Simulation summary

| compound | symmetry | system | method | remark | result | experimental value |
|---|---|---|---|---|---|---|
| monoclinic Ga4N2PAs | No. 6 | ε_biax = +1.6% in the (010) plane | DFT (PBEsol) | - | N(E) within ~0.2 eV of EF 0.116 states/eV per atom; strain-induced change in total energy 5.134 meV/atom; average in-plane stress (tensile positive) 3.068 GPa | - |
| rhombohedral NaLiSb2F12 | No. 166 | - | DFT (PBE) | - | V/N 17.3 Å^3/atom | - |
| tetragonal PbSnO2 | No. 99 | - | rev-vdW-DF2 | - | mh* (harmonic average over directions) 1.930 m_0 | - |
| monoclinic SnSi2O6 | No. 5 | - | DFT (PBEsol) | - | volumetric mass density 3.532 g/cm³; average distance from each atom to its closest neighbor 1.662 angstrom; cell parameter a 9.199 angstrom; cell parameter along the b axis 4.869 angstrom; lattice constant c 5.686 angstrom; β (conventional cell) 90.70 ° | - |
| rhombohedral ordered Sn0.25Si0.25Ge0.5 | No. 160 | - | DFT (PBE) | without LO-TO splitting | highest phonon wavenumber at q = 0 (without LO–TO splitting) 367 1/cm | - |
| trigonal InGa3Al2N6 | No. 156 | ε_biax = +1.5% in the (0001) plane | DFT (PBE) | - | lattice strain Δd/d0 of the (0001) planes -0.745 % | - |
| rhombohedral scandium | No. 166 | ε_biax = +1% in the (0001) plane | DFT (PBEsol) | - | V/N 23.9 Å^3/atom | unstrained Sc (P63/mmc): volume = 24.97 Å³/atom (diffraction) |
| CaH2O2 | - | freestanding sheet, in-plane strain: +1.5%, biaxial | DFT (PBEsol) | - | E_vac − E_VBM 4.69 eV | - |
| Sn2SSe | Pmm2 | -1% uniaxial strain along [010] | DFT (PBE) | - | strain-induced change in total energy 1.022 meV/atom; uniaxial stress (+ tensile, − compressive) -1.242 GPa | - |
| cubic aluminum phosphide | - | - | PBE+D3(BJ) | - | direction-averaged optical dielectric constant 8.124; static refractive index n(0) averaged over directions 2.850; optical birefringence (extraordinary minus ordinary) 0.000 | electronic permittivity = 7.5 (sphalerite, derived from refractive index measurements), refractive index = 2.97 (at the band-gap energy) |
| orthorhombic La3Ni2Ga2 | No. 57 | - | DFT (PBE) | - | maximum spin magnetic moment on a single atom 0.000 μ_B | - |
| InGaNSb | Pmm2 | - | DFT (PBEsol) | - | ⟨vF⟩ 7.237 10⁵ m/s | - |
| hexagonal ordered GaSe0.5S0.5 | No. 187 | - | PBE+D3(BJ) | without LO-TO splitting | highest phonon wavenumber at q = 0 (without LO–TO splitting) 340 1/cm | GaSe0.5S0.5 (alloy, layered hexagonal, P63/mmc): highest zone-centre phonon = 340 cm⁻¹ (Raman spectroscopy) |
| orthorhombic WMoRhCo | No. 47 | at 7.5 GPa | PET-OMat-S (machine-learned potential) | - | V/N 13.6 Å^3/atom | - |
| hexagonal Co4InBi | No. 187 | at 12 GPa | PET-OMat-S (machine-learned potential) | - | V/N 13.5 Å^3/atom | - |
| Mg2TlGa | F-43m | - | PET-OMat-S (machine-learned potential) | - | ΔHf 0.03 eV/atom | - |
| orthorhombic Sr2ZrHfO6 | No. 38 | - | DFT-LDA | - | calculated Eg 3.43 eV | - |
| Ge5Si7 | Pmm2 | - | HSE03 | - | calculated Eg 0.88 eV | - |
| rhombohedral SrAsFeReO6 | No. 146 | - | DFT (PBE) | - | ΔHf -1.58 eV/atom | - |
| CuGaSe2 | P4/mmm | - | DFT (PBEsol) | - | N(E) within ~0.2 eV of EF 0.397 states/eV per atom; ⟨vF⟩ 7.689 10⁵ m/s | - |
| cubic Laves phase GdPt2 | - | - | WC | - | N(E) within ~0.2 eV of EF 0.437 states/eV per atom; maximum spin magnetic moment on a single atom 7.027 μ_B | - |
| monoclinic Pb2BiAsS6 | No. 12 | - | DFT (PBE) | - | average distance from the As site to its 6 nearest neighbors 2.456 angstrom | - |
| monoclinic PbLa2ZrO6 | No. 14 | - | SevenNet-0+D3(BJ) (machine-learned potential) | - | bulk modulus B0 83 GPa | - |
| trigonal Ga2AlP2Sb | No. 156 | lattice parameters set to Ga2AlAs2Sb values | DFT (PBEsol) | - | calculated Eg 0.00 eV | - |